When Ge1 O8 Zr3 in Cmmm, orthorhombic is calculated with DFT (PBE), the density is 5.360 g/cc, the average nearest-neighbour interatomic distance is 2.010 Å, the lattice constant a is 6.773 Å, the b-axis length is 6.797 Å, the lattice parameter c is 6.383 Å and the average of the 6 shortest interatomic distances from the Zr site is 2.111 Å.
When C2 Ca1 O6 Sr1 in Pmc21, orthorhombic (+0.75% biaxial strain parallel to (001)) is calculated with r2SCAN+D4, the conduction-band effective mass is 1.04 m_e.
We ran PET-OMat-S (machine-learned potential) on Hf1 O6 Zr2 in Immm, orthorhombic (pressurized to 16 GPa) and found that its average volume per atom is 10.4 Å^3/atom.
We ran rev-vdW-DF2 on o-hafnium oxide in Pca21, orthorhombic (+1.5% biaxial strain parallel to (001)) and found that its theoretical Eg is 4.39 eV. Experimentally, unstrained HfO2 (phase not stated) has a band gap of 5.8 eV.
When Cd1 F6 Sn1 in R-3, rhombohedral is calculated with DFT (PBE), the average volume per atom is 16.7 Å^3/atom. Measurements on Cd1 F6 Sn1 (R-3) find a volume of 15.06 Å³/atom (diffraction).
We ran MACE-MPA-0 (machine-learned potential) on ordered Zr0.375Ti0.625Si in Pmm2, orthorhombic (pressurized to 2 GPa) and found that its average volume per atom is 15.8 Å^3/atom.
We ran r2SCAN meta-GGA on Cu6 S5 Se1 in P3m1, trigonal (pressurized to 1.5 GPa) and found that its average volume per atom is 16.9 Å^3/atom.
When γ-lithium beryllium silicate (-0.5% biaxial strain parallel to (001)) is calculated with DFT (PBEsol), the average volume per atom is 9.0 Å^3/atom. Experimentally, unstrained Li2BeSiO4 (Pc) has a volume of 8.88 Å³/atom (diffraction).
When Pt1 Ru3 in Imm2, orthorhombic (+2.25% biaxial strain parallel to (001)) is calculated with PET-OMAD-S (machine-learned potential), the average volume per atom is 14.1 Å^3/atom.
When Ga1 O3 Sc1 in C2/m, monoclinic (-1.2% biaxial strain parallel to (010)) is calculated with PET-OMat-S (machine-learned potential), the average volume per atom is 12.0 Å^3/atom.
When a sheet of SnSSe is calculated with WC, the theoretical smallest direct gap is 1.298 eV.
When Ga1 In2 P3 in P3m1, trigonal is calculated with PET-OMat-S+D3(BJ) (machine-learned potential), the average volume per atom is 23.8 Å^3/atom.
We ran PBE+U on Ga1 Gd3 Pd5 in Imma, orthorhombic and found that its total magnetic moment per atom is 2.42 μB per atom.
We ran AM05 on Fe1 Pt1 Sb1 in P-62m, hexagonal and found that its total magnetic moment per atom is 0.90 μB per atom.
When beta-MoSi2 in P6222 is calculated with HSE06 hybrid DFT, the theoretical Eg is 0.57 eV.
We ran DFT (PBE) on Cu2 Ni1 Ru1 in Cm, monoclinic (-1% biaxial strain parallel to (100)) and found that its theoretical Eg is 0.00 eV.
We ran DFT (PBEsol) on A15 Nb3Pb (remark: doubtful: the average over energy may be far from the value at the Fermi level itself, and can even change the other way) and found that its average DOS within approximately ±0.2 eV of the Fermi level is 1.369 states/eV per atom.
When CdZnCl2Br2 in Cm (+3% biaxial strain in the (100) plane) is calculated with r2SCAN+D3(BJ), the lattice constant a is 12.11 Å, the b-axis length is 3.886 Å, the lattice parameter c is 6.756 Å, the density is 4.374 g/cc, the average nearest-neighbour interatomic distance is 2.573 Å and the minimum first-shell distance around Zn is 2.468 Å.
We ran PET-MAD-S 1.6 (machine-learned potential) on Cs1 N6 W2 in Fd-3m, cubic (pressurized to 7.5 GPa) and found that its average volume per atom is 15.8 Å^3/atom.
We ran rigid-ion Morse (force field) on ordered Ge0.25Si0.75O2 in Immm, orthorhombic and found that its wavenumber of the lowest-lying optical phonon at the Brillouin zone centre (negative if imaginary) is 182.2 cm^-1.
We ran DFT (PBE) on ScTaAl2 in Pmn21 and found that its average DOS within approximately ±0.4 eV of the Fermi level is 0.644 states/eV per atom.
When AlH3 in R-3c (+2% uniaxial strain along [0001]) is calculated with DFT-LDA, the average volume per atom is 7.9 Å^3/atom. When unstrained AlH3 (Pnnm) is measured, the volume is 9.52 Å³/atom (293 K, diffraction).
When As2 Ca1 Mg2 in P-3m1, trigonal (+0.8% biaxial strain parallel to (0001)) is calculated with DFT (PBEsol) (remark: without LO-TO splitting), the highest phonon wavenumber at q = 0 (without LO–TO splitting) is 272 cm^-1.
When Mo4 S4 Se3 Te1 in P3m1, trigonal (+1.5% biaxial strain parallel to (0001)) is calculated with PBE+D3(BJ), the lattice constant a is 3.285 Å, the lattice parameter c is 24.86 Å, the density is 6.264 g/cc, the average nearest-neighbour interatomic distance is 2.472 Å, the minimum first-shell distance around S is 2.411 Å and the longest S–neighbour distance in the first coordination sphere is 2.423 Å.
We ran optB88-vdW on Au1 Cu1 Sn8 in C222, orthorhombic (-1% biaxial strain parallel to (001)) and found that its average volume per atom is 25.2 Å^3/atom.
When La1 Na1 O6 Sn2 in Fm-3m, cubic is calculated with mBJ (remark: doubtful), the hole eff. mass (directional harmonic avg.) is 1.317 m_e.
We ran DFT (PBEsol) on Ba2 O6 P1 Sb1 in Fm-3m, cubic and found that its Debye temperature from elastic constants is 480.0 K.
When Ge1 N4 Si2 in Pm, monoclinic (+1% [010] uniaxial strain) is calculated with DFT (PBE), the lattice constant a is 7.769 Å, the b-axis length is 3.014 Å, the lattice parameter c is 7.801 Å, the density is 3.867 g/cc, the average nearest-neighbour interatomic distance is 1.759 Å and the minimum first-shell distance around Ge is 1.826 Å.
When titanium monosilicide (TiSi) in Cmmm, orthorhombic is calculated with RPBE, the average volume per atom is 14.9 Å^3/atom.
When Y3In2AlN6 in P4mm is calculated with r2SCAN meta-GGA (remark: doubtful), the hole eff. mass (directional harmonic avg.) is 0.840 m_e.
We ran DFT (PBEsol) on Bi2 Fe1 O6 Sc1 in R3, rhombohedral (+0.75% biaxial strain parallel to (0001)) (remark: not the ground state) and found that its largest on-site spin moment is 3.685 μB, its strain energy per atom is 1.251 meV per atom and its mean in-plane normal stress in the tension-positive convention is 2.133 GPa.
When NaCuSe in P4/nmm is calculated with DFT (PBE) (remark: without LO-TO splitting), the highest phonon wavenumber at q = 0 (without LO–TO splitting) is 173 cm^-1.